[PBE] CuPt-ordered GaAs0.5Sb0.5 (R3m), phosphorus atom occupying an arsenic lattice site, 1 of 7 replaced (remark: doubtful: it includes the strain energy of another functional's geometry): substitution energy E_sub = -0.03 eV
[PBE] 15R-ZnS: cell length a = 3.849 Å, c lattice constant = 47.22 Å, theoretical density = 4.007 g/cm3, average nearest-neighbor distance = 2.357 Å, shortest interatomic distance = 2.357 Å [measured: a = 3.82, c = 46.8 Å (15R, hexagonal axes); ZnS (phase not stated): density = 3980 kg/m³ (298 K)]
[PBE] SnSiO4 (Cmmm), (010) surface, 9.7 Å film: CBM depth below vacuum = 5.55 eV
[r²SCAN] Ag3Pb3AuSb (Pmm2): mean density of states in a window of roughly ±0.4 eV centred on EF = 0.364 states/eV per atom
[r2SCAN+D3(BJ)] stibnite Sb2S3 (Pnma), sheet, 2 layers: ionization potential = 5.61 eV
[PBE] BaPbTiSnO6 (F-43m): highest phonon frequency at q = 0 for the cell used in the calculation = 739.2 cm-1
[MACE-MPA-0 (machine-learned potential)] ordered Sc0.5Al0.5N (R-3m): atomic volume = 10.0 Å³/atom
[PBEsol] Ca2TiMnO6 (P4/mmm): net magnetic moment μ = 0.30 μB/atom
[r²SCAN] Ti2RuCN2 (Imm2): theoretical density = 6.639 g/cm3, average nearest-neighbor distance = 2.055 Å, average bond length from Ru to its 6 closest atoms = 2.204 Å
[rigid-ion Morse (force field)] ordered Mg0.25Zn0.75GeO3 (C2): Voigt–Reuss–Hill shear modulus = 27.75 GPa, VRH Young's modulus = 68.43 GPa, highest phonon frequency at q = 0 for the cell used in the calculation = 1014 cm-1, E_mix (ref. MgGeO3 and ZnGeO3, both C2/c) = -1.361 meV/atom, ν (Hill average) = 0.233, longitudinal wave speed cL in a polycrystal = 4.200 km s⁻¹
[r²SCAN] CuCrS2 (R3m), Mn substituting for Cr, 1 in 7: theoretical maximum bandgap in the neighbourhood of the Fermi energy = 0.539 eV, theoretical E_gap (HOMO-LUMO) = 0.000 eV [measured: CuCrS2 (R3m): band gap = 0.83 eV (nanostructure, UV-vis-NIR absorption)]
[vdW-DF-cx] Pd4S(100) slab (P-421c), 5.2 Å thick: work function φ = 5.16 eV
[r²SCAN] tetragonal TlInSe2: atomic volume = 28.9 Å³/atom [measured: volume = 27.77 Å³/atom (diffraction)]
[PBE+D3(BJ)] In2Ga2Se3Te (P1), neutral In-on-Ga antisite (next to 1 Ga and 3 Se), under +1% of biaxial strain in the (100) plane (on the ordered crystal's own axes), 32-atom cell, from the pure elements: defect formation enthalpy ΔHf = -0.01 eV
[LDA] VSn3O8 (Immm) (remark: doubtful: it includes the strain energy of another functional's geometry): formation energy = -2.14 eV per atom
[PBEsol] zinc-blende GaN (F-43m), (110) surface, 11.1 Å film: theoretical direct band gap = 1.595 eV [measured: bulk GaN (cubic, F-43m): band gap = 3.3 eV]